{"formula": "BiSe2", "sg": "C2/m, monoclinic", "xc": "r2SCAN+rVV10", "G [GPa]": 16, "Young modulus [GPa]": 40}
{"formula": "LaOBr", "sg": "P4/nmm, tetragonal", "xc": "r2SCAN meta-GGA", "ε_s": 14.6, "lab value": "LaOBr (tetragonal layered, P4/nmm): static permittivity = 9 (nanostructure, along c, 300 K, Dirac point shift in dual-gated graphene field-effect devices)"}
{"formula": "K2SnSi3O9·H2O", "sg": "P2_1/c, monoclinic", "xc": "G0W0 from r2SCAN (with r2SCAN's spin-orbit coupling added)", "calculated G0W0+SOC direct band gap [eV]": 7.59, "calculated difference between the direct and fundamental band gaps (G0W0+SOC) [eV]": 0.03}
{"formula": "InGe2As", "sg": "Pmn2_1, orthorhombic", "xc": "r2SCAN+rVV10", "density ρ [g/cm³]": 5.49, "decomposition energy ΔE_d (compound minus competing phases) [meV atom⁻¹]": 55, "crystal binding energy relative to isolated atoms [eV per atom]": 3.58}